Computed values

ordered RbCaAs0.5Sb0.5 [#99] | MACE-MPA-0 (machine-learned potential) | elastic modulus C44: 7.53 GPa | Poisson's ratio (Voigt–Reuss–Hill average): 0.288 | longitudinal sound speed in the polycrystalline material: 3.336 km s⁻¹ | polycrystalline transverse sound velocity: 1.819 km s⁻¹ | θD from elastic constants: 180.6 K
InGaAlN3 [#156] | PBE | compression modulus: 156 GPa
ordered PbTe0.5S0.5 [#166], +3% biaxial strain in the (0001) plane | r²SCAN (remark: without LO-TO splitting) | highest Γ-point phonon frequency: 160 cm⁻¹
GaN [#194] | PET-OMAD-S (machine-learned potential) | cell volume per atom: 9.6 Å3/atom; vs experiment: GaN (P63mc): volume = 11.52 Å³/atom (diffraction)
Sr3ZnFe2O6 [#123] | PET-OMat-S (machine-learned potential) | minimum optical phonon frequency ω_min at the Γ point (imaginary modes negative): -50.64 cm⁻¹
TaTiRu3Co3 [#99], -2% biaxial strain in the (001) plane | PBEsol | cell volume per atom: 12.5 Å3/atom
Sc4Ru2InAl [Pmmm] | PET-OMat-S (machine-learned potential) (remark: without LO-TO splitting) | highest Γ-point phonon frequency: 320 cm⁻¹
V2CN [#123], -2.4% biaxial strain in the (110) plane, other dimensions held | PBE (remark: without LO-TO splitting) | highest Γ-point phonon frequency: 667 cm⁻¹
C [#148], at 2.5 GPa | GFN1-xTB (tight binding) | cell volume per atom: 5.4 Å3/atom; vs experiment: C (Fd-3m) at ambient pressure: volume = 5.67 Å³/atom (293 K, diffraction)
ordered In0.5Ga0.5AlO3 [#146], +3% uniaxial strain along [11-20], other dimensions held | PBEsol | mean nearest-neighbor separation: 1.927 Å | shortest Al–neighbor distance in the first coordination shell: 1.884 Å | longest Al–X distance (X = first-shell neighbor): 2.038 Å
Li2MgMnPd4 [R-3m], -3.6% biaxial strain in the (0001) plane | PBEsol | lattice parameter a: 4.125 Å | lattice parameter c: 21.61 Å | ρ: 8.115 g/cm3 | mean nearest-neighbor separation: 2.540 Å | shortest Mg–neighbor distance in the first coordination shell: 2.571 Å | longest Mg–X distance (X = first-shell neighbor): 2.705 Å
WS2 [#164] | rSCAN | N(E) within ~0.2 eV of EF: 0.352 states/eV per atom | mean Fermi velocity ⟨vF⟩: 4.704 10⁵ m/s